First-principles data

HSE06 hybrid DFT predicts that K2NaYb3S6 (C2/m) (remark: doubtful: a missing or small moment may come from starting with too little spin, or none) has a density of electronic states g(E) within roughly 0.4 eV on either side of the Fermi level of 0.590 states/eV per atom.
r2SCAN meta-GGA predicts that MgCdHgSe3 (C222_1) has a harmonic mean of the directional hole effective masses of 0.285 m_e, an arithmetic mean of the Voigt and Reuss shear moduli of 15.41 GPa, a VRH Young's modulus of 41.93 GPa, a Voigt-Reuss-Hill Poisson ratio ν_VRH of 0.360 and a polycrystalline longitudinal sound velocity of 3.537 km/s.
SevenNet-0 (machine-learned potential) gives Rb2Zn3Cd5P2As4 (Fmm2) a minimum optical phonon frequency ω_min at the Γ point (imaginary modes negative) of -73.45 cm-1.
DFT-LDA gives CaTlO3 (Pm-3m) a theoretical band gap of 0.0 eV.
PET-OMat-S (machine-learned potential) predicts that NbTa2Fe3 (P4/mmm) has an E_form of -0.1 eV/atom.
HISS gives Ca3MgC6 (Pm) an average volume per atom of 16 Å^3/atom.
PET-MAD-S 1.6+D3(BJ) (machine-learned potential) gives chalcopyrite LiGaSe2 an arithmetic mean of the Voigt and Reuss shear moduli of 19.00 GPa, a VRH Young's modulus of 49.15 GPa, a second-order elastic constant C11 of 55.16 GPa, a second-order elastic constant C12 of 27.08 GPa, a second-order elastic constant C13 of 34.18 GPa and a second-order elastic constant C33 of 56.92 GPa.
HSE06+D3(BJ) gives NbVSe4 (Pm) an average volume per atom of 20 Å^3/atom.
r2SCAN meta-GGA gives Nb11W (Cmmm) an average volume per atom of 18 Å^3/atom.
DFT-LDA predicts that B11 TiAu (P4/nmm) has an average volume per atom of 16 Å^3/atom. As measured, TiAu (Pm-3m) has a volume of 17.23 Å³/atom (diffraction).
r2SCAN meta-GGA predicts that SrMg2Ir4Si4 (I-42m) (-3% [100] uniaxial strain) has a lattice constant c of 8.147 angstrom, a volumetric mass density of 8.703 g cm⁻³, an avg. NN distance r_NN of 2.453 angstrom, a shortest bond length from Si to its first coordination sphere of 2.278 angstrom, a distance from Si to its farthest first-shell neighbor of 2.453 angstrom and a strain averaged over the two transverse directions of 0.787 %.
EAM (force field) predicts that CoPt2Pd (P4/mmm) has an arithmetic mean of the Voigt and Reuss shear moduli of 64.48 GPa, a VRH Young's modulus of 178.2 GPa, a second-order elastic constant C11 of 365.8 GPa, a second-order elastic constant C12 of 188.3 GPa, a second-order elastic constant C13 of 225.2 GPa and a second-order elastic constant C33 of 273.2 GPa.
rev-vdW-DF2 predicts that C6H12N2PdS4 (P-1) has a theoretical direct band gap of 2.271 eV.
HSE06 hybrid DFT predicts that Cu4MnTe4 (I-42m) has a theoretical band gap of 0.0 eV.
DFT (PBEsol) predicts that Tl2SbBi (Ima2) has an average volume per atom of 38 Å^3/atom.
SevenNet-l3i5 (machine-learned potential) predicts that NiCo4Ge2 (R-3m) (+1.5% (0001) biaxial strain, out-of-plane dimension fixed) has a strain energy E_s of 6.779 meV per atom and a mean in-plane stress (negative in compression) of 5.692 GPa.
SevenNet-0 (machine-learned potential) gives AgAu3O4 (P-1) (P-1-ordered, unlike-pair fraction 57%) an energy difference ΔE with respect to the P-1 arrangement having 46% dissimilar-atom pairs of 11.05 meV per atom.
PET-OMat-S (machine-learned potential) gives TiVPd10 (C2/m) an average volume per atom of 15 Å^3/atom.
DFT (PBEsol) gives CsEuTe2 (P6_3/mmc) (under uniaxial strain of +2.4% in the [0001] direction, other dimensions fixed) a net magnetization of 1.5 μ_B/atom.
HSE06 hybrid DFT gives MoSi2 (P4/mmm) a theoretical band gap of 0.0 eV.
PBEsol+SOC gives NaPbRhH6 (F-43m) an average electron effective mass of 0.47 m_e.
DFT (PBEsol) gives Hf3Zr3CoBi2 (P-62m) (-0.5% biaxial strain in the (0001) plane) a density of electronic states g(E) within roughly 0.2 eV on either side of the Fermi level of 0.767 states/eV per atom, a strain energy E_s of 0.848 meV per atom and a mean in-plane stress (negative in compression) of -1.108 GPa.
PBEsol+DMFT predicts that Ir2Co8NiRu (C2) has a largest long-lived d-shell local moment in the paramagnetic state of 0.647 μB, a largest instantaneous d-shell magnetic moment of 1.600 μB and a quasiparticle mass renormalization of 1.844.
DFT-LDA gives B6NP5 (Pmm2) (+1.5% (001) biaxial strain) an average electron effective mass of 0.42 m_e.
HSE06 hybrid DFT gives Cu2CdSnTe4 (P1) a density of electronic states g(E) within roughly 0.4 eV on either side of the Fermi level of 0.166 states/eV per atom.
DFT (PBEsol) predicts that Sr4CaZn (P4/mmm) (-2.4% (001) biaxial strain) has an average volume per atom of 40 Å^3/atom.
MACE-MPA-0 (machine-learned potential) gives Ba2Pt4GeSb3 (P-4m2) (+2.4% biaxial strain in the (110) plane) a strain energy E_s of 6.915 meV per atom and a mean in-plane stress (negative in compression) of 1.866 GPa.
vdW-DF-C09 gives tetragonal perovskite BaTiO3 (+2.4% [110] uniaxial strain) a theoretical direct band gap of 1.943 eV. Experimentally, unstrained BaTiO3 (tetragonal, P4mm) has a smallest direct gap of 3.13 eV (single crystal, 298 K, from k^2 extrapolation, optical absorption edge).
DFT (PBEsol) gives moganite (SiO2) (-1.6% (010) biaxial strain) an average electron effective mass of 0.49 m_e. In experiments on SiO2 (amorphous), the electron mass is 0.5 m_e (film, tunnelling effective mass, thermally grown thin oxide, Fowler-Nordheim tunnelling).
r2SCAN+D3(BJ) gives C9H5N (P-1) (at 2 GPa) (remark: doubtful) an average electron effective mass of 2.72 m_e.
DFT (PBEsol) predicts that BaZnIn (P63/mmc) has an E_form of -0.3 eV/atom.
TPSSh predicts that CrTeBr (C2/m) has a highest spin moment of any atom of 3.277 μB.